Computed values

Sb4S3Te3 in C2/m, -1% biaxial strain in the (001) plane by PBE+D3(BJ) -> length of lattice vector a 19.93 Å, length of lattice vector b 4.032 Å, cell parameter along the c axis 6.957 Å, volumetric mass density 5.753 g/cm^3, mean NN distance 2.769 Å, shortest Sb nearest-neighbour distance 2.607 Å
Mo₃ReS₈ in P6̄m2, 6 GPa by PBE+D3(BJ) -> length of lattice vector a 3.091 Å, cell parameter along the c axis 22.91 Å, volumetric mass density 6.397 g/cm^3, mean NN distance 2.381 Å, shortest S nearest-neighbour distance 2.379 Å, d_max from S to its first coordination shell 2.385 Å
Hf₂YZr in P6̄m2, 1.5 GPa by PBEsol -> length of lattice vector a 3.223 Å, cell parameter along the c axis 10.28 Å, volumetric mass density 9.639 g/cm^3, mean NN distance 3.114 Å, shortest Y nearest-neighbour distance 3.223 Å, d_max from Y to its first coordination shell 3.271 Å
Au4Zn in R-3m, -1.2% biaxial strain in the (0001) plane by PBE -> length of lattice vector a 2.894 Å, cell parameter along the c axis 35.52 Å, volumetric mass density 16.50 g/cm^3, mean NN distance 2.803 Å, shortest Zn nearest-neighbour distance 2.742 Å, d_max from Zn to its first coordination shell 2.894 Å
CaCo₁₁O₁₆ in P4̄m2 by PBE+U -> length of lattice vector a 5.808 Å, cell parameter along the c axis 8.263 Å
HgSeSnTe in Pm, +1.6% (100) biaxial strain by rVV10 -> length of lattice vector a 4.265 Å, length of lattice vector b 4.399 Å, cell parameter along the c axis 12.73 Å, volumetric mass density 7.311 g/cm^3, mean NN distance 2.943 Å, shortest Te nearest-neighbour distance 3.028 Å
S₃Se₂Zn₅ in Cm by PBEsol -> length of lattice vector a 6.694 Å, length of lattice vector b 3.866 Å, cell parameter along the c axis 15.98 Å, volumetric mass density 4.711 g/cm^3, mean NN distance 2.344 Å, cell angle beta (conventional cell) 98.02 degrees
C₂MoSi in P4̄m2, +2% (001) biaxial strain by PBEsol -> length of lattice vector a 3.178 Å, cell parameter along the c axis 4.680 Å, volumetric mass density 5.200 g/cm^3, mean NN distance 1.948 Å, shortest Mo nearest-neighbour distance 2.029 Å, d_max from Mo to its first coordination shell 2.029 Å
Zn4SeS3 in P-43m, at 10 GPa by PBEsol -> length of lattice vector a 5.242 Å, volumetric mass density 5.035 g/cm^3, mean NN distance 2.260 Å, shortest S nearest-neighbour distance 2.249 Å, d_max from S to its first coordination shell 2.249 Å, volume change -9.979 %
C₄Hf₂NbTa in C2/m by r2SCAN -> length of lattice vector a 21.13 Å, length of lattice vector b 3.213 Å, cell parameter along the c axis 5.568 Å, volumetric mass density 11.97 g/cm^3, mean NN distance 2.258 Å, cell angle beta (conventional cell) 95.03 degrees
Al₉BaNi₂ in P6/mmm by PBE -> length of lattice vector a 7.944 Å, cell parameter along the c axis 3.974 Å [observed: a = 7.93, c = 3.96 Å (single crystal, X-ray diffraction)]
GaN in P6₃/mmc, 10 GPa by PBEsol -> length of lattice vector a 3.277 Å, cell parameter along the c axis 4.544 Å, volumetric mass density 6.579 g/cm^3, mean NN distance 1.892 Å, minimum Ga–neighbor distance d_min 1.892 Å [observed: GaN (hexagonal, P63mc) at ambient pressure: density 6.1 g/cm³ (293 K)]
HfZrO4 in Pc by PBE -> length of lattice vector a 5.166 Å, length of lattice vector b 5.217 Å, cell parameter along the c axis 5.351 Å, volumetric mass density 7.794 g/cm^3, mean NN distance 2.087 Å, cell angle beta (conventional cell) 99.66 degrees
AuSbAsCl in P3m1, at 2 GPa by PBE -> length of lattice vector a 3.737 Å, cell parameter along the c axis 22.67 Å, volumetric mass density 7.795 g/cm^3, mean NN distance 2.753 Å
Eu₅Re₃Zn₂ in I2₁3 by PBE+U -> length of lattice vector a 10.10 Å
ZrVAs2Cl2, sheet by LDA -> length of lattice vector a 3.357 Å, length of lattice vector b 5.931 Å, mean NN distance 2.455 Å, thickness between the outermost atoms 3.270 Å
HfN₆Nb₂Ti₃ in P3m1, 2 GPa by PBEsol -> length of lattice vector a 3.037 Å, cell parameter along the c axis 15.03 Å, volumetric mass density 8.189 g/cm^3, mean NN distance 2.143 Å, shortest Hf nearest-neighbour distance 2.187 Å, d_max from Hf to its first coordination shell 2.200 Å
CoCuNi in C2, -3% (010) biaxial strain by PBEsol -> length of lattice vector a 4.151 Å, length of lattice vector b 7.639 Å, cell parameter along the c axis 4.145 Å, volumetric mass density 9.693 g/cm^3, mean NN distance 2.397 Å, shortest Co nearest-neighbour distance 2.382 Å
BiO₆RuSc₂ in R3 by PBE -> length of lattice vector a 5.478 Å, cell parameter along the c axis 14.76 Å, volumetric mass density 6.443 g/cm^3, mean NN distance 2.082 Å, shortest Sc nearest-neighbour distance 2.057 Å, d_max from Sc to its first coordination shell 2.266 Å
O₄PaY in I4₁/amd, +4.5% (001) biaxial strain by r2SCAN -> length of lattice vector a 5.609 Å, cell parameter along the c axis 10.49 Å, volumetric mass density 7.727 g/cm^3, mean NN distance 2.346 Å, shortest Pa nearest-neighbour distance 2.330 Å, d_max from Pa to its first coordination shell 2.330 Å
F₆O₄SnV₃ in Fm3̄m by PBE+U -> length of lattice vector a 10.43 Å
LaYTa2O8 in P2, -0.8% uniaxial strain along [001] by PBEsol -> length of lattice vector a 5.208 Å, length of lattice vector b 5.572 Å, cell parameter along the c axis 5.336 Å, volumetric mass density 7.749 g/cm^3, mean NN distance 1.991 Å, shortest Y nearest-neighbour distance 2.278 Å
ScInAlN3 in I4mm, +1.5% biaxial strain in the (001) plane by PBEsol -> length of lattice vector a 3.197 Å, cell parameter along the c axis 12.98 Å, volumetric mass density 5.726 g/cm^3, mean NN distance 2.057 Å, shortest N nearest-neighbour distance 2.008 Å, d_max from N to its first coordination shell 2.385 Å
Pb₃Sr in Pm3̄m, +2% (111) biaxial strain by r2SCAN -> length of lattice vector a 5.055 Å, volumetric mass density 9.122 g/cm^3, mean NN distance 3.536 Å, shortest Pb nearest-neighbour distance 3.536 Å, d_max from Pb to its first coordination shell 3.613 Å, strain along the (111) plane normal -1.306 %
B₄Co₃Ni₅ in Amm2, 4 GPa by PBE -> length of lattice vector a 4.210 Å, length of lattice vector b 6.998 Å, cell parameter along the c axis 7.005 Å, volumetric mass density 8.262 g/cm^3, mean NN distance 2.066 Å, shortest Ni nearest-neighbour distance 2.104 Å
InN, +1% (0001) biaxial strain by PBEsol -> length of lattice vector a 3.567 Å, cell parameter along the c axis 5.660 Å, volumetric mass density 6.860 g/cm^3, mean NN distance 2.164 Å, shortest In nearest-neighbour distance 2.164 Å, d_max from In to its first coordination shell 2.167 Å [observed: unstrained InN (wurtzite, P63mc): a = 3.548 Å (298 K), density 6.88 g/cm³ (300 K)]
N₃NbTaZr in C2/c, +0.5% [001] uniaxial strain by PBE -> length of lattice vector a 5.541 Å, length of lattice vector b 9.374 Å, cell parameter along the c axis 5.482 Å, volumetric mass density 9.994 g/cm^3, mean NN distance 2.196 Å, shortest Nb nearest-neighbour distance 2.224 Å
2H-CSi in P6₃mc, -1% [0001] uniaxial strain by r2SCAN -> length of lattice vector a 3.077 Å, cell parameter along the c axis 4.997 Å, volumetric mass density 3.251 g/cm^3, mean NN distance 1.880 Å, shortest Si nearest-neighbour distance 1.880 Å, d_max from Si to its first coordination shell 1.883 Å [observed: unstrained CSi (2H wurtzite, P63mc): a = 3.079, c = 5.053 Å (single crystal, X-ray diffraction), density 3.2 g/cm³ (single crystal, X-ray density, X-ray diffraction)]
C54 Si₂Ti in Fddd, +2% [001] uniaxial strain by PBE -> length of lattice vector a 4.784 Å, length of lattice vector b 8.260 Å, cell parameter along the c axis 8.728 Å, volumetric mass density 4.007 g/cm^3, mean NN distance 2.573 Å, shortest Si nearest-neighbour distance 2.564 Å [observed: Si2Ti (Fddd): a = 4.8, b = 8.268, c = 8.552 Å (diffraction, on the paper's own axes); unstrained Si2Ti (orthorhombic, Fddd): density 4.15 g/cm³ (theoretical density)]
AlB₃N₄ in P6̄m2, 6 GPa by PBE+D3(BJ) -> length of lattice vector a 2.689 Å, cell parameter along the c axis 11.60 Å, volumetric mass density 2.639 g/cm^3, mean NN distance 1.553 Å, shortest N nearest-neighbour distance 1.553 Å, d_max from N to its first coordination shell 1.553 Å
Ge2InSbTe5 in P3m1, -0.8% uniaxial strain along [1-100] by r2SCAN+rVV10 -> length of lattice vector a 4.185 Å, cell parameter along the c axis 17.48 Å, volumetric mass density 6.352 g/cm^3, mean NN distance 2.893 Å, shortest In nearest-neighbour distance 2.888 Å, d_max from In to its first coordination shell 3.097 Å [observed: unstrained Ge2InSbTe5 (trigonal, P-3m1): density 6.4356 g/cm³ (X-ray density from lattice parameters)]
tetragonal CsO₂, -1% (001) biaxial strain by r2SCAN -> length of lattice vector a 4.325 Å, cell parameter along the c axis 7.252 Å, volumetric mass density 4.036 g/cm^3, mean NN distance 1.873 Å, strain along the (001) plane normal 0.158 % [observed: unstrained CsO2 (C11, I4/mmm): a = 6.28 Å (face-centred tetragonal cell); unstrained CsO2 (C11a, I4/mmm): density 3.77 g/cm³]